Simulation summary

- tetragonal CrN (space group I4/mmm): PBEsol+DMFT largest lasting moment of a d shell in the paramagnet 2.669 μB, largest instantaneous moment of a d shell 2.919 μB
- chalcopyrite CdGeAs2: r²SCAN density 5.492 g/cm³, mean distance to the nearest neighbour 2.498 Å, lattice constant a 5.985 Å, lattice constant c 11.31 Å, mean distance from the As site to its 4 nearest neighbours 2.548 Å; vs experimental value: density = 5.6 g/cm³ (chalcopyrite, pycnometric), a = 5.942 Å (chalcopyrite, X-ray diffraction)
- δ-Al3Pd2, +1.12% shear deformation between [0001] and [11-20]: r²SCAN calculated band gap 0.00 eV
- W2Hf3C5 (space group R-3m): PET-OMat-S (machine-learned potential) lowest optical phonon at the zone centre (negative if imaginary) 73.88 cm⁻¹
- NbHf2Te3SSe2 (space group Cm): rVV10 lowest optical phonon at the zone centre (negative if imaginary) 42.71 cm⁻¹
- cubic AlCoIrMn (space group F-43m): PBEsol magnetic moment 1.00 μB per atom
- monoclinic Al4GaBP6 (space group Cm), +3% uniaxial deformation along [010], cell otherwise fixed: evGW0@r2SCAN calculated band gap 1.99 eV
- rhombohedral IrO3 (space group R-3c), (11-20) biaxial strain, ε = +2%: PBEsol volume 11.0 Å³ per atom
- trigonal PtNiO4 (space group P-3m1): SCAN0 calculated smallest direct gap 2.529 eV
- ilmenite-type TiMgO3: r²SCAN volume 10.2 Å³ per atom; vs experimental value: volume = 10.26 Å³/atom (diffraction)
- Fe3CoNi4 (space group P4/mmm), on the lattice of Fe3CoPt4: N12 magnetic moment 1.55 μB per atom
- Rb4ZrTiP4 (space group I222): DD-RSH-CAM calculated band gap 1.56 eV
- hexagonal BaKSb (space group P-62m): N12 electron effective mass 0.12 electron masses
- tetragonal Bi2Ga5AsSb2 (space group I-4m2): WC density of states within about 0.2 eV of the Fermi level 0.054 states/eV per atom
- InSnO3 (space group P-31m): PBEsol volume 17.1 Å³ per atom
- triclinic C24H15BiF6O8S8 (space group P-1): r2SCAN+D3(BJ) volume 11.3 Å³ per atom
- tetragonal SnMn2YSi (space group I4mm), uniaxial [110] strain of -1%: r²SCAN density of states within about 0.4 eV of the Fermi level 0.490 states/eV per atom, largest spin moment on one atom 2.610 μB
- Ce2O3 (space group P-3m1), -3% biaxial strain in the (11-20) plane: HSE06 magnetic moment 0.40 μB per atom
- tetragonal ZnPd2Ag (space group P4/mmm), initial space group P4/mmm: LDA density of states within about 0.2 eV of the Fermi level 0.240 states/eV per atom, shear modulus (Hill average) 52.52 GPa, Young's modulus (Hill average) 143.5 GPa, energy relative to the Fm-3m structure -52.05 meV/atom, Poisson's ratio (Hill average) 0.367, longitudinal speed of sound in a polycrystal 4.702 km/s
- trigonal NiMnCl6 (space group P-31m): rev-vdW-DF2 formation energy -0.90 eV per atom
- C4H4Cl2 (space group P-1): r2SCAN+D3(BJ) electron effective mass 1.24 electron masses
- trigonal ZnHg2Cd3S6 (space group P3m1): Stillinger-Weber (force field) (remark: without LO-TO splitting) highest zone-center phonon 441 cm⁻¹
- hexagonal NbLiS2 (space group P-6m2): r²SCAN elastic constant C44 -0.57 GPa
- MgV2O4 (space group Cmcm), spins ferromagnetic: HSE06 (remark: doubtful) calculated band gap 1.68 eV
- tetragonal UPSe (space group P4/nmm), uniaxial [001] strain of +0.8%: MACE-MPA-0 (machine-learned potential) energy relative to the unstrained cell 0.330 meV/atom, uniaxial stress, positive in tension 0.641 GPa
- rhombohedral GaTlF6 (space group R-3): revM06 calculated band gap 7.29 eV
- rhombohedral ZrHf5Se3 (space group R3): HISS volume 21.0 Å³ per atom
- tetragonal CoIrLu2 (space group P4/mmm), lattice fixed to that of Sc2IrCo: PBEsol+DMFT calculated band gap 0.00 eV
- cubic NiMoTi2 (space group Fm-3m): r²SCAN lattice constant a 6.131 Å, density 7.216 g/cm³, mean distance to the nearest neighbour 2.655 Å
- cubic Ru3Si (space group Fm-3m): PBEsol magnetic moment 0.39 μB per atom
- orthorhombic Ta3LuO9 (space group Pnma): HSE12 calculated smallest direct gap 4.667 eV
- monoclinic Nb2O5 (space group C2/m), +3.38% shear deformation between [100] and [010]: PBEsol hole mass (harmonic mean over directions) 1.170 m_e, energy relative to the unstrained cell 2.220 meV/atom, shear stress 1.198 GPa